AuCu₂Zn, (110)-oriented film, about 9 Å thick ({101} on the underlying tetragonal axes), with Cd for the outermost Au; PBEsol; calculated band gap: 0.0 eV
Ti₃Te, (111)-oriented film, about 7 Å thick, with Sn for the outermost Ti; PBEsol; calculated band gap: 0.0 eV
La₆RuSn₂(10-10) surface (P-62m), 14.5 Å film; r2SCAN; calculated band gap: 0.0 eV
BaCa3Pd (P63/mmc), (10-10) surface, 14.1 Å film; HSE06; calculated band gap: 0.0 eV
PtAu₈Ag₆(10-11) surface (R-3), 11.7 Å film; PBEsol; calculated band gap: 0.0 eV
PbSn₂ZnSe₂S₂ (P1); LDA; calculated band gap: 0.6 eV
KHI2 (I4/mcm); rSCAN; calculated band gap: 4.3 eV
CuAgSn₂Zn₂Mn₂Se₈ (C2); HSE06; calculated band gap: 0.0 eV
Mn₃Ga₂Al₂, (100)-oriented film, about 8 Å thick (on the ordered crystal's own axes), with Sn for the outermost Al; LDA; calculated band gap: 0.0 eV
Mn₃Sn(10-10) surface (P6₃/mmc), 4.6 Å film; HSE06; calculated band gap: 0.0 eV
Ta₂Al(101) surface (I4/mcm), 17.8 Å film; r²SCAN+SOC; calculated band gap: 0.0 eV; vs observed: bulk Ta2Al (P42/mnm): band gap = 0 eV (metallic, no gap)
Y₅ScRh₃Pd₃ (Imm2); PBEsol; calculated band gap: 0.0 eV
WPt₃(100) surface (Pmmn), 4.5 Å film; r²SCAN+SOC; calculated band gap: 0.0 eV
Ni₃AgSn₂Bi(010) surface (Cm), 10.4 Å film; HSE06; calculated band gap: 0.0 eV
RuRh₃(0001) surface (P6₃/mmc), 8.6 Å film; rev-vdW-DF2; calculated band gap: 0.0 eV
Cs2Hg3Ge2S8 (P-1); HSE06; calculated band gap: 3.0 eV
WMo4S10 (Cm), sheet, 1 layer; rVV10; calculated band gap: 1.6 eV; vs observed: Mo0.8W0.2S2 (alloy): optical gap = 1.82 eV (A exciton emission peak, exfoliated monolayer, photoluminescence)
In₄Al₃GaS₆Se₂, two-dimensional (2D) nanosheet; LDA; calculated band gap: 1.9 eV
InGa₃N₂As₂(010) surface (Cm), 3.6 Å film; HSE03; calculated band gap: 2.5 eV
Cs3Rb3Bi2, (11-20) film, about 10 Å thick; PBEsol; calculated band gap: 0.0 eV
SrScAgTe₃ (P2₁/m); HSE06; calculated band gap: 1.1 eV
Pb2SeTe (Pmmn), (100) surface, 8.8 Å film; HSE12; calculated band gap: 1.5 eV; vs observed: bulk PbSe0.5Te0.5 (alloy, Fm-3m): band gap = 0.3 eV (300 K, optical gap)
Cd₄S₂SeTe (Amm2); r2SCAN; calculated band gap: 0.8 eV
BeCdSn₂As₄(100) surface (I-4), 14.5 Å film; HSE06; calculated band gap: 1.3 eV